hafnium niobium titanium nitride HfNbTiN₃ in P312
functional: optB86b-vdW
atomic volume: 11.0 Å3/atom

ClHI₂Rb₄ in Cmmm
functional: DFT (PBEsol)
atomic volume: 42.6 Å3/atom

GeSi₂ in I4₁/amd, biaxially strained by +1.6% in the (001) plane
functional: DFT (PBEsol)
atomic volume: 21.2 Å3/atom

zirconium indium nitride Zr₂InN in R3̄m
functional: DFT (PBEsol)
atomic volume: 17.0 Å3/atom

cristobalite-type BAsO4 in I-4, -1.2% biaxial strain in the (110) plane
functional: DFT-LDA
atomic volume: 10.6 Å3/atom
lab value: unstrained BAsO4 (I-4): volume 11.26 Å³/atom (diffraction)

Y4SnN2S in P-6m2
functional: r²SCAN+SOC
atomic volume: 19.4 Å3/atom

NiZnGaAl in F-43m
functional: SevenNet-l3i5 (machine-learned potential)
atomic volume: 14.0 Å3/atom

Cd5STe4 in R3m
functional: rVV10
atomic volume: 34.4 Å3/atom

CuGaSTe in I2₁2₁2₁
functional: vdW-DF3-opt2
atomic volume: 22.8 Å3/atom

intermetallic PtBa in P6₃/mmc
functional: TPSS
atomic volume: 30.3 Å3/atom
lab value: volume 30.01 Å³/atom (293 K, diffraction)

Nb2RuAl3 in R-3m
functional: LAK
atomic volume: 15.9 Å3/atom

barium copper oxide Ba₂CuO₃ in Immm, uniaxial strain ε = -1% along [001]
functional: DFT (PBEsol)
atomic volume: 16.5 Å3/atom

D022 NbPd₃ in I4/mmm
functional: r²SCAN-L
atomic volume: 15.5 Å3/atom
lab value: volume 15.01 Å³/atom (diffraction)

TaPdS2 in P-6m2
functional: AM05
atomic volume: 17.2 Å3/atom

B₂Nb₄SnTe in P6̄m2
functional: r2SCAN meta-GGA
atomic volume: 16.7 Å3/atom

HSi in P3̄m1
functional: r²SCAN+rVV10
atomic volume: 16.0 Å3/atom
lab value: volume 17.15 Å³/atom (diffraction)